Calculated properties

ordered In0.25Ga0.75N in P3m1 was studied in GW (G0W0@PBE), where its theoretical E_g^dir equals 1.466 eV. As measured, In0.25Ga0.75N (alloy, wurtzite, P63mc) has a band gap of 2.71 eV (film, spectroscopic ellipsometry).
Ga4PAs2Sb in Cm was studied in GGA-PBEsol (remark: doubtful), where its Voigt–Reuss–Hill shear modulus equals 39.65 GPa, its isotropic Young's modulus in the Voigt–Reuss–Hill (VRH) scheme equals 98.80 GPa, its Poisson's ratio (Voigt–Reuss–Hill average) equals 0.246, its empirically estimated Vickers hardness equals 5.987 GPa, its polycrystalline longitudinal sound velocity equals 4.775 km s⁻¹ and its speed of sound (shear waves, polycrystal) equals 2.772 km s⁻¹.
Within GGA-PBE, elpasolite Cs2AgInCl6 (at p = 2 GPa) is found to have a cell volume per atom of 28.3 Å^3/atom. Measurements on Cs2AgInCl6 (Fm-3m) at ambient pressure find a volume of 28.68 Å³/atom (213 K, diffraction).
Within DFT-LDA, BaSrFeBiO6 in F-43m (+1.2% biaxial strain in the (001) plane) (remark: not the ground state) is found to have a max. atomic spin moment m_s of 2.480 μB.
CaCu5-type SrCu5 in P6/mmm was studied in vdW-DF-cx (remark: doubtful), where its total DOS at the Fermi energy equals 0.489 states/eV per atom.
ordered GaTe0.5Se0.5 in P-3m1 (ε = -3.6% along [0001], all other strain components zero) was studied in MACE-MPA-0+D3(BJ) (machine-learned potential), where its total energy per atom referenced to zero strain equals 5.675 meV per atom and its applied uniaxial stress (σ > 0 for tension) equals -1.795 GPa.
Within revPBE, a sheet of CrFeBr6 (-0.8% biaxial strain in its plane) (remark: not the ground state) is found to have a VBM depth below vacuum of 6.22 eV.
Within MACE-MPA-0 (machine-learned potential), WVSn2S8 in C2/m (remark: without LO-TO splitting) is found to have a highest optical phonon frequency at Γ of 317 cm^-1.
Within r2SCAN meta-GGA, CsInCl2 in Cmcm is found to have a density of 3.707 g/cm3, a mean nearest-neighbour (NN) spacing of 3.141 Å, a lattice constant a of 4.221 Å, a unit cell dimension b of 22.26 Å, a c-axis lattice parameter of 6.078 Å and a mean bond length between the In site and its 5 nearest neighbours of 3.107 Å.
Within rSCAN, Mn2NiAu in P4/mmm is found to have a magnetic moment per atom of 2.26 μB per atom.
Within PET-OMat-S (machine-learned potential), hexagonal CdTe ((0001) biaxial strain, ε_∥ = +3%, ε_⊥ = 0) is found to have a total energy per atom referenced to zero strain of 15.22 meV per atom and an average in-plane normal stress (+ tensile, − compressive) of 2.129 GPa.
Within GGA-PBE, PbSi2CGe2 in Imm2 (in the SnSi2CGe2 lattice) is found to have a density of states within about 0.2 eV of the Fermi energy of 0.271 states/eV per atom.
Sn5SbAs6 in Cm (+1% biaxial strain in the (100) plane, other dimensions held) was studied in GGA-PBE, where its mean nearest-neighbour (NN) spacing equals 2.713 Å, its shortest Sb–neighbor distance in the first coordination shell equals 2.692 Å and its longest center-to-vertex distance in the Sb coordination polyhedron equals 2.796 Å.
Within EAM (force field), Fe4CoPdNi2 in Amm2 is found to have a lowest zone-centre optic mode frequency (negative when imaginary) of 85.92 cm^-1.
cubic perovskite RbGeBr3 was studied in GGA-PBE, where its Voigt–Reuss–Hill shear modulus equals 11.94 GPa, its isotropic Young's modulus in the Voigt–Reuss–Hill (VRH) scheme equals 30.55 GPa, its C11 equals 49.46 GPa, its C12 equals 9.87 GPa and its C44 equals 8.40 GPa.
Ga6AlAs6Sb in Cm (biaxial ε_∥ = +0.8%, (001) plane) was studied in PET-OMat-S (machine-learned potential), where its cell volume per atom equals 24.9 Å^3/atom.
ordered Ge0.2Si0.8 in Cm was studied in GGA-PBE, where its shortest Ge–neighbor distance in the first coordination shell equals 2.415 Å and its longest center-to-vertex distance in the Ge coordination polyhedron equals 2.431 Å.
Within GGA-PBEsol, W2MoCrN4 in P-3m1 (remark: doubtful) is found to have a formation energy from the elements of -0.58 eV per atom.
GaB3N3As in Pmm2 was studied in PBE+D3(BJ), where its average electron effective mass equals 0.57 m0.
Within SevenNet-l3i5 (machine-learned potential), Hf3Nb3Al2C4 in P3m1 is found to have a C44 of 78.72 GPa, a Poisson's ratio (Voigt–Reuss–Hill average) of 0.294, a polycrystalline longitudinal sound velocity of 5.716 km s⁻¹, a speed of sound (shear waves, polycrystal) of 3.090 km s⁻¹ and a θ_D^el of 421.2 K.
Gd2Ni7P4 in Pmn21 was studied in PBE+U, where its cell volume per atom equals 13.5 Å^3/atom.
ordered Si0.5Ge2.5P4 in Pm was studied in GGA-PBEsol, where its formation energy from the elements equals 0.20 eV per atom.
Within GGA-PBE, TiTa2Al9 in Fmmm (biaxial ε_∥ = +0.5%, (001) plane) is found to have a density of states within about 0.4 eV of the Fermi energy of 0.266 states/eV per atom.
Within GGA-PBEsol, ordered Hf0.5Zr0.5 in P-6m2 ((0001) biaxial strain, ε_∥ = +2%, ε_⊥ = 0) is found to have a mean nearest-neighbour (NN) spacing of 3.145 Å, a shortest Zr–neighbor distance in the first coordination shell of 3.145 Å and a longest center-to-vertex distance in the Zr coordination polyhedron of 3.232 Å.
CdSnO2 in P4/nmm was studied in rev-vdW-DF2, where its average electron effective mass equals 0.55 m0.
Ta6AgAl in Pm-3 (biaxial ε_∥ = +1.5%, (001) plane) was studied in PET-OMat-S (machine-learned potential), where its total energy per atom referenced to zero strain equals 8.572 meV per atom and its average in-plane normal stress (+ tensile, − compressive) equals 4.978 GPa.
Within DFT-LDA, ordered TiSe0.5S0.5 in Pmm2 (biaxial ε_∥ = +1.2%, (010) plane) is found to have a lattice constant a of 3.284 Å, a unit cell dimension b of 3.243 Å, a c-axis lattice parameter of 5.748 Å, a density of 5.609 g/cm3, a mean nearest-neighbour (NN) spacing of 2.481 Å and a shortest S–neighbor distance in the first coordination shell of 2.458 Å.
Within GGA-PBE, NbCo2Ni in P4/mmm is found to have a cell volume per atom of 12.6 Å^3/atom.
Within MACE-MPA-0 (machine-learned potential), SrCuOS in Cmcm is found to have a cell volume per atom of 19.3 Å^3/atom.
Within DFT-LDA, ordered W0.5Mo0.5Al5 in P312 is found to have a density of states within about 0.4 eV of the Fermi energy of 0.187 states/eV per atom.
Within Stillinger-Weber (force field), ordered Cd0.2Zn0.8S in R3m is found to have a cell volume per atom of 20.7 Å^3/atom.
Within GGA-PBEsol, Fe7Ni in P-6m2 (uniaxial strain ∥ [0001]: -1%) is found to have a lattice constant a of 2.436 Å, a c-axis lattice parameter of 15.38 Å, a density of 9.450 g/cm3, a mean nearest-neighbour (NN) spacing of 2.368 Å, a shortest Fe–neighbor distance in the first coordination shell of 2.352 Å and a longest center-to-vertex distance in the Fe coordination polyhedron of 2.439 Å.